Computed values

Calculations on Ruddlesden-Popper Zr3Ba4S10 (space group I4/mmm) (+3% uniaxial strain along [110]) with PBE0 yield a calculated minimum direct energy gap of 2.154 eV, a total energy per atom referenced to zero strain of 6.193 meV atom⁻¹ and a uniaxial stress σ (positive in tension) of 2.514 GPa.
Calculations on LaAgC (space group P4/nmm) with r2SCAN yield an atomic volume of 22.3 Å³ per atom.
With PBEsol, we obtain for Ga2Ca2O5 (space group Ima2) an atomic volume of 12.1 Å³ per atom.
Calculations on PbLi2GeS3Se (space group Cmc2_1) (Cm order with 39% unlike pairs) with r2SCAN yield a formation energy from the elements of -0.94 eV/atom.
Calculations on ZrNbSi2Bi2 (space group P4mm) (-1.2% uniaxial strain along [001]) with mBEEF yield a calculated bandgap of 0.00 eV.
Calculations on Pb2NiF6 (space group P-3m1) with PBEsol+U yield a K_0 of 100 GPa.
With PBEsol, we obtain for In6Rh4Sc3Hf3 (space group Amm2) an atomic volume of 19.2 Å³ per atom.
With PET-OMat-S (machine-learned potential), we obtain for MnTaTi2 (space group I4/mmm) (remark: without LO-TO splitting) an ω_max(Γ) of 267 cm-1.
Calculations on LiS (dilithium disulfide) (space group P6_3/mmc) (+3% biaxial strain in the (0001) plane) with TPSS yield a calculated bandgap of 1.50 eV.
Calculations on Ti2Co4GeAl (space group P4/mmm) with SCAN yield a near-Fermi-level density of states (DOS, window half-width ≈ 0.2 eV) of 0.324 states/eV per atom, a degree of spin polarisation around E_F of 95.35 % and a largest atomic spin magnetic moment of 1.052 μ_B.
Calculations on BaSr2RuSb2O6 (space group P3m1) with OFR2 yield a near-Fermi-level density of states (DOS, window half-width ≈ 0.4 eV) of 0.335 states/eV per atom.
Calculations on C54H58Sn2 (space group P-1) with HSE06+D3(BJ) yield a calculated bandgap of 1.08 eV.
With PET-OMat-S (machine-learned potential), we obtain for SrGaTaO5 (space group C2/c) an atomic volume of 14.1 Å³ per atom.
With SOGGA11, we obtain for SnCuNi2 (space group Fm-3m) (+2% uniaxial strain along [110]) an atomic volume of 14.3 Å³ per atom. When unstrained SnCuNi2 (Fm-3m) is measured, the volume is 13.05 Å³/atom (diffraction).
With MACE-MPA-0 (machine-learned potential), we obtain for Fe3Ir2PdNi6 (space group Pmm2) a formation energy from the elements of -0.06 eV/atom.
With WC, we obtain for Al4Co5 (space group I4/mmm) a net magnetic moment μ of 0.42 μ_B/atom.
Calculations on V2ZnO4 (space group R3m) (spins ferromagnetic) with MS1 yield a near-Fermi-level density of states (DOS, window half-width ≈ 0.4 eV) of 0.590 states/eV per atom, a degree of spin polarisation around E_F of 35.56 % and a largest atomic spin magnetic moment of 1.916 μ_B. In the lab, V2ZnO4 (phase not stated) shows an ordered moment of 0.8 μB (for V, 4.2 K).
With r2SCAN, we obtain for AuAgK2S2 (space group C2/m) a unit-cell edge length a of 8.070 Å, a unit cell dimension b of 6.360 Å, a c lattice constant of 6.277 Å, a density of 4.611 g cm⁻³, a mean NN distance of 2.642 Å and a β angle of the conventional unit cell of 91.57 deg.
With PBEsol, we obtain for Ag3PdSr4 (space group R-3m) an atomic volume of 27.2 Å³ per atom.
Calculations on Ga2MgTe4 (space group Fmm2) with AM05 yield a calculated bandgap of 0.58 eV.
With LDA, we obtain for Fe2UP2 (space group P4/nmm) a net magnetic moment μ of 0.00 μ_B/atom.
With PBEsol, we obtain for Sn2Cu3Co3 (space group Pmmm) a net magnetic moment μ of 0.14 μ_B/atom.
Calculations on 2H-CuYO2 (-3% biaxial strain in the (0001) plane) with PBEsol yield an atomic volume of 14.5 Å³ per atom.
Calculations on Cr2B (dichromium boride) (space group Fddd) (+4.5% uniaxial strain along [100], other dimensions held) with PBEsol yield a total energy per atom referenced to zero strain of 31.00 meV atom⁻¹ and a uniaxial stress σ (positive in tension) of 23.00 GPa.
Calculations on Ga3AgFe2 (space group P4/mmm) (no spin) with EV93 yield a near-Fermi-level density of states (DOS, window half-width ≈ 0.4 eV) of 0.945 states/eV per atom.
Calculations on IrGa4Al (space group I4/mcm) with PBEsol yield an elastic stiffness constant C33 of 237.2 GPa, an elastic stiffness constant C44 of 15.89 GPa, a ν_VRH of 0.363, a longitudinal wave speed c_L in a polycrystal of 4.293 km/s, a v_t (polycrystal) of 1.992 km/s and a θ_D from elastic constants of 262.9 K.
With EV93, we obtain for BiMn2Na3O6 (space group C2) (+2.25% biaxial strain in the (001) plane, other dimensions held) (remark: doubtful) a direction-averaged hole mass m_h (harmonic mean) of 1.886 m₀.
With WC, we obtain for Pt3Ni (space group P4/mmm) (remark: not the ground state) an atomic volume of 14.1 Å³ per atom.
With SevenNet-l3i5 (machine-learned potential), we obtain for K6AsBi (space group P-6m2) a formation energy from the elements of -0.37 eV/atom.
Calculations on Ni3GaVSe8 (space group R3m) with PBEsol yield an atomic volume of 18.7 Å³ per atom.
Calculations on C6H6N4O2 (space group P-1) (+3% biaxial strain in the (001) plane, other dimensions held) with r2SCAN+D3(BJ) yield a total energy per atom referenced to zero strain of 2.270 meV atom⁻¹ and an average in-plane normal stress (+ tensile, − compressive) of 1.238 GPa.
Calculations on ordered Ni3Si0.5Ge0.5 (space group P4/mmm) (+2% uniaxial strain along [100], other dimensions held) with PBEsol yield a total energy per atom referenced to zero strain of 4.104 meV atom⁻¹ and a uniaxial stress σ (positive in tension) of 6.628 GPa.